DFT results

| compound | space group | case | functional | remark | V/N [Å³/atom] | experiment |
|---|---|---|---|---|---|---|
| Ba2NbMoO6 | Fm-3m | at 10 GPa | MACE-MPA-0 (machine-learned potential) | not the ground state | 13.7 | - |
| LiS | P63/mmc | - | r²SCAN | - | 16.3 | - |
| Ag1 Al5 | P4/mmm | - | LDA | - | 15.9 | - |
| BaMgAg2V2O8 | P-3 | +0.8% uniaxial strain along [0001] | GGA-PBEsol | - | 13.4 | - |
| Al4 As3 Ga2 P3 | Pm | -1.5% biaxial strain in the (001) plane | r²SCAN | - | 21.1 | - |
| Ag4 In3 Y2 | P3̄m1 | - | r²SCAN | - | 21.6 | - |
| C₂₀H₈N₂S₄ | P2₁ | - | PET-OMAD-S+D3(BJ) (machine-learned potential) | - | 11.3 | volume 12.16 Å³/atom (298 K, diffraction) |
| Ir4 Nb5 Pd1 | P4/mmm | -2% uniaxial strain along [001] | GGA-PBEsol | - | 15.5 | - |
| Ag1 Au4 Pb1 Sn2 | Pmm2 | - | GGA-PBEsol | - | 21.0 | - |
| CuAl6 | C2/m | at 15 GPa | r²SCAN | - | 13.5 | - |
| wurtzite magnesium sulphide | P6₃mc | - | MS1 | - | 22.8 | MgS (Fm-3m): volume 17.61 Å³/atom (diffraction) |
| C₁₀H₁₄MgN₄O₈ | P1̄ | at 3 GPa | r²SCAN+D3(BJ) | - | 8.0 | C10H14MgN4O8 (P-1) at ambient pressure: volume 9.69 Å³/atom (293 K, diffraction) |
| Ge3 S4 Te2 | P3m1 | -0.5% biaxial strain in the (0001) plane | rev-vdW-DF2 | - | 22.1 | - |
| As3 Sb1 Te6 | P2₁/m | +3.6% biaxial strain in the (001) plane | HSE | - | 32.7 | - |
| chromium monosilicide | P2₁3 | -1.5% biaxial strain in the (111) plane | r²SCAN | - | 11.6 | unstrained CrSi (P213): volume 12.33 Å³/atom (diffraction) |
| Fe3 Ga1 Mn2 S8 | R3̄m | - | HSE | doubtful | 17.6 | - |
| Cu1 Ga2 Pt1 Sr1 | P4/nmm | +0.5% biaxial strain in the (001) plane | PET-MAD-S 1.6 (machine-learned potential) | - | 19.5 | - |
| Al1 Ni4 Sc2 Si3 | P4̄m2 | - | BEEF-vdW | - | 14.3 | - |
| Ge2 Hf2 Zr1 | P4/mbm | - | HSE | - | 19.0 | - |
| NiSbSn | R-3m | -0.5% biaxial strain in the (0001) plane | GGA-PBEsol | - | 20.4 | - |
| Ge1 Ni9 Sb2 | P4/mmm | -1% uniaxial strain along [001] | HSE | - | 11.9 | - |
| Al1 Ba1 Ir1 O6 | P312 | - | r²SCAN | - | 14.3 | - |
| Ni1 Pt1 Si4 Zr2 | Cmc2₁ | Cmc21 order with 100% unlike pairs | GGA-PBEsol | - | 15.5 | - |
| Nb1 O4 Sr2 | I4/mmm | - | rev-vdW-DF2 | - | 14.9 | - |